At the r²SCAN level, NbScO4 in I4_1/a (remark: without LO-TO splitting) shows a highest Γ-point phonon frequency of 792 cm^-1.
According to r²SCAN, Al7Mg5O16 in P2/m (remark: without LO-TO splitting) has a highest Γ-point phonon frequency of 753 cm^-1.
At the r²SCAN level, RhSi2O13P3 in P321 (remark: without LO-TO splitting) shows a highest Γ-point phonon frequency of 1276 cm^-1.
According to r²SCAN, Ti3Pt in Pm-3n (remark: without LO-TO splitting) has a highest Γ-point phonon frequency of 320 cm^-1.
At the r²SCAN level, zinc blende CuCl (remark: without LO-TO splitting) shows a highest Γ-point phonon frequency of 156 cm^-1. In experiments on CuCl (F-43m), the highest zone-centre phonon is 173 cm⁻¹ (single crystal, 80 K, Raman).
According to r²SCAN, Sn6Fe6Sc in P6/mmm (remark: without LO-TO splitting) has a highest Γ-point phonon frequency of 256 cm^-1.
At the r²SCAN+rVV10 level, Sr8P5F in I-4 (remark: has imaginary modes; without LO-TO splitting) shows a highest Γ-point phonon frequency of 262 cm^-1.
At the r²SCAN+rVV10 level, Ba2MgAsP in Cmc21 (remark: without LO-TO splitting) shows a highest Γ-point phonon frequency of 263 cm^-1.